Simulation summary

Q: What does LDA give for ordered YPtSn0.75Ge0.25 (P-43m, no. 215) (remark: doubtful: it includes the strain energy of another functional's geometry)?
A: The E_f is -1.02 eV atom⁻¹.

Q: What does GGA-PBE give for a 2D form of silicon monoarsenide?
A: The E_f is -0.09 eV atom⁻¹.

In the lab, WSe2 (P63/mmc) shows a formation enthalpy of -190 kJ/mol (at 298 K).
Q: What does PBE+D3(BJ) give for Td-tungsten(IV) selenide?
A: The E_f is -0.46 eV atom⁻¹.

Task: estimate the MACE-MPA-0 (machine-learned potential) result for scheelite hafnium germanate.
Answer: E_f -2.78 eV atom⁻¹

Task: estimate the PET-OMAD-S (machine-learned potential) result for dicesium tin hexaiodide (Fm-3m, no. 225).
Answer: E_f -1.08 eV atom⁻¹

Q: What does PBE+D3(BJ) give for MgCdCl4 (C2/m)?
A: The E_f is -1.60 eV atom⁻¹.

In the lab, HAlO2 (boehmite, Cmcm) shows a formation enthalpy of -1000 kJ/mol (298 K).
Q: What does MACE-MPA-0 (machine-learned potential) give for HAlO2 (Pa-3)?
A: The E_f is -2.29 eV atom⁻¹.

Task: estimate the MACE-MPA-0 (machine-learned potential) result for ordered Al0.4Ga0.6As0.6Sb0.4 (R3m, no. 160).
Answer: E_f -0.28 eV atom⁻¹

Task: estimate the GGA-PBEsol result for ordered InAs0.5Sb0.5 (P3m1, no. 156).
Answer: E_f -0.10 eV atom⁻¹

Task: estimate the PET-OMAD-S (machine-learned potential) result for the Ir-Pt compound Ir3Pt (Pmmn, no. 59).
Answer: E_f 0.04 eV atom⁻¹

Task: estimate the GGA-PBE result for NaBaIn2GaP4 (P-42m, no. 111).
Answer: E_f -0.22 eV atom⁻¹

Measurements on MoN (phase not stated) find a formation enthalpy of -0.363 eV/atom.
Q: What does GGA-PBEsol give for WC-type MoN (P-6m2) (remark: doubtful: it includes the strain energy of another functional's geometry)?
A: The E_f is -0.73 eV atom⁻¹.